{"compound": "PrB3", "space_group": "P2/m", "system": "non-spin-polarized", "method": "GGA-PBE", "average volume per atom [Å3/atom]": 13.1}
{"compound": "Li2LuScO4", "space_group": "P2/c", "method": "r²SCAN", "average volume per atom [Å3/atom]": 10.8}
{"compound": "Ba3SnSiS7", "space_group": "P63", "method": "r²SCAN", "average volume per atom [Å3/atom]": 30.3}
{"compound": "barium metavanadate", "space_group": "C2/m", "method": "r²SCAN+rVV10", "average volume per atom [Å3/atom]": 13.4}
{"compound": "Al2BAs3", "space_group": "Cc", "method": "HSEsol", "average volume per atom [Å3/atom]": 19.1}
{"compound": "CaF2", "space_group": "P42/mnm", "method": "r²SCAN", "average volume per atom [Å3/atom]": 15.8, "experiment": "CaF2 (Fm-3m): volume 13.59 Å³/atom (298 K, diffraction)"}
{"compound": "Cu2Fe(CN)4", "space_group": "C2/m", "method": "r²SCAN", "average volume per atom [Å3/atom]": 14.8}
{"compound": "MgZrPd2", "space_group": "Fm-3m", "method": "r²SCAN", "average volume per atom [Å3/atom]": 17.3}
{"compound": "gallium antimonate", "space_group": "I41md", "method": "r²SCAN+rVV10", "average volume per atom [Å3/atom]": 10.7}
{"compound": "Dy3Re2B10", "space_group": "P2/m", "method": "GGA-PBE", "average volume per atom [Å3/atom]": 10.8}
{"compound": "TbRhSn", "space_group": "P-62m", "method": "GGA-PBE", "average volume per atom [Å3/atom]": 21.4}
{"compound": "KVF3", "space_group": "R-3m", "method": "PBE0", "average volume per atom [Å3/atom]": 14.8, "experiment": "KVF3 (Pm-3m): volume 14.10 Å³/atom (diffraction)"}
{"compound": "Eu2C6S", "space_group": "P-3m1", "method": "r²SCAN", "average volume per atom [Å3/atom]": 14.0}
{"compound": "TiVPd2Ga2", "space_group": "P63/mmc", "method": "r²SCAN", "average volume per atom [Å3/atom]": 15.2}
{"compound": "TlAuSe3", "space_group": "C2/c", "method": "r²SCAN+rVV10", "average volume per atom [Å3/atom]": 27.2}
{"compound": "NiRh", "space_group": "P4/mmm", "method": "GGA-PBEsol", "average volume per atom [Å3/atom]": 12.0}
{"compound": "Ti4TaP5", "space_group": "R-3m", "method": "r²SCAN", "average volume per atom [Å3/atom]": 15.7}
{"compound": "MnB3", "space_group": "C2/m", "method": "r²SCAN", "average volume per atom [Å3/atom]": 7.4}
{"compound": "CaZrCoSi", "space_group": "Pmc21", "method": "r²SCAN", "average volume per atom [Å3/atom]": 21.7}
{"compound": "Hf3NiRh2As3", "space_group": "P3m1", "method": "r²SCAN", "average volume per atom [Å3/atom]": 17.8}
{"compound": "SrLaRu4As4", "space_group": "C2/m", "method": "GGA-PBEsol", "average volume per atom [Å3/atom]": 18.6}
{"compound": "PbHfF6", "space_group": "R-3", "method": "GGA-PBE", "average volume per atom [Å3/atom]": 14.8}
{"compound": "Mn2Fe2Cu", "space_group": "P4/mmm", "method": "r²SCAN", "average volume per atom [Å3/atom]": 12.7}
{"compound": "UNI", "space_group": "P4/nmm", "method": "GGA-PBE", "average volume per atom [Å3/atom]": 26.5, "experiment": "volume 24.43 Å³/atom (diffraction)"}
{"compound": "Zr2OsPt", "space_group": "Amm2", "method": "r²SCAN", "average volume per atom [Å3/atom]": 18.6}
{"compound": "VBr2Cl", "space_group": "C2/m", "method": "r²SCAN+U+rVV10", "average volume per atom [Å3/atom]": 26.4}
{"compound": "RbScCl3", "space_group": "P63/mmc", "method": "r²SCAN+rVV10", "average volume per atom [Å3/atom]": 26.2}
{"compound": "Na5BaSb3", "space_group": "P4/mmm", "method": "r²SCAN+rVV10", "average volume per atom [Å3/atom]": 29.5}
{"compound": "Fe4Co2IrPt", "space_group": "P4/mmm", "method": "r²SCAN", "average volume per atom [Å3/atom]": 12.8}
{"compound": "EuZr4S5", "space_group": "R-3m", "method": "r²SCAN", "average volume per atom [Å3/atom]": 19.2}
{"compound": "rhombohedral bismuth triiodide", "method": "r²SCAN+rVV10", "average volume per atom [Å3/atom]": 42.9, "experiment": "volume 42.23 Å³/atom (diffraction)"}
{"compound": "Th2AsI2", "space_group": "R-3m", "method": "GGA-PBE", "average volume per atom [Å3/atom]": 37.2}